DFT results

Task: estimate the HSE result for NaTl2AsF6 (space group Fm-3m).
Answer: theoretical least direct gap 4.92 eV, theoretical band gap with spin-orbit coupling 4.64 eV and theoretical least direct gap with spin-orbit coupling 4.68 eV

Q: What does HSE give for KBa4B3N6 (space group Im-3m)?
A: The theoretical least direct gap is 3.67 eV and the theoretical band gap with spin-orbit coupling is 3.04 eV.

Q: What does GW (G₀W₀@r2SCAN) give for ordered Cd0.2Zn0.8Se (space group R3m)?
A: The theoretical least direct gap is 2.16 eV, the quasiparticle weight at valence top is 0.78, the quasiparticle weight at conduction bottom is 0.81, the theoretical band gap with spin-orbit coupling is 2.04 eV and the theoretical least direct gap with spin-orbit coupling is 2.04 eV.
In the lab, Cd0.2Zn0.8Se (alloy, zincblende, F-43m) shows a band gap of 2.37 eV (film, 300 K, spectroscopic ellipsometry).

Q: What does r2SCAN+rVV10 give for IBrCl (space group P1)?
A: The theoretical least direct gap is 1.87 eV and the theoretical band gap with spin-orbit coupling is 1.67 eV.